First-principles data

According to PET-OMat-S+D3(BJ) (machine-learned potential), β-krypton difluoride (P4₂/mnm, tetragonal) (remark: doubtful: it relaxed to a cell whose proportions differ from the given one's by over 8%) has a mean atomic volume of 20.7 A^3/atom.
According to PET-OMat-S (machine-learned potential), Ge₆SSe₂Te₃ (C2/m, monoclinic) (at 1 gigapascals) has a mean atomic volume of 24.0 A^3/atom.
According to HSE06, MgHg2STe2 (Cm) (at 0.5 GPa) has a mean atomic volume of 30.9 A^3/atom.
According to HSE06+D3, SeOCl2 (P21/m) (remark: doubtful: two programs disagree under rev-vdW-DF2) has a mean atomic volume of 27.2 A^3/atom.
According to PET-OMat-S (machine-learned potential), monoclinic barium bismuthate (C2/m, monoclinic) (+1.5% axial strain in the [001] direction) has a mean atomic volume of 17.3 A^3/atom. In the lab, unstrained BaBiO3 (C2/m) shows a volume of 16.35 Å³/atom (diffraction).
According to r²SCAN, Na₂AgAuSe₂ (P6̄m2, hexagonal) has a mean atomic volume of 22.7 A^3/atom.
At the r2SCAN-L level, cubic TiS2 (Fd-3m) (-2.4% uniaxial strain along [001]) shows a mean atomic volume of 19.3 A^3/atom. As measured, unstrained TiS2 (C2/m) has a volume of 39.12 Å³/atom (diffraction).
According to r²SCAN, Li₇NbO₆ (R3, rhombohedral) has a mean atomic volume of 9.1 A^3/atom.
At the BEEF-vdW level, Ag2Bi2ZrO4Se2 (I4/mmm) shows a mean atomic volume of 17.4 A^3/atom.
According to r2SCAN+rVV10, GePbC₂ (P3m1, trigonal) has a mean atomic volume of 15.2 A^3/atom.
According to SevenNet-l3i5 (machine-learned potential), GaAl4P2As3 (R3m) has a mean atomic volume of 22.4 A^3/atom.
At the HISS level, Cu6AlSn (P-6m2) shows a mean atomic volume of 13.4 A^3/atom.
At the PET-OMat-S (machine-learned potential) level, Cu₄SnGeTe₆ (Cm, monoclinic) (+1% axial strain in the [010] direction) shows a mean atomic volume of 28.6 A^3/atom.
At the MACE-MPA-0 (machine-learned potential) level, Pb2TiRuO6 (P4/mmm) shows a mean atomic volume of 12.7 A^3/atom.
According to vdW-DF2, Cr2S3Se (P3m1) has a mean atomic volume of 19.0 A^3/atom.
At the r²SCAN level, NbW4Mo (C2/m) shows a mean atomic volume of 16.1 A^3/atom.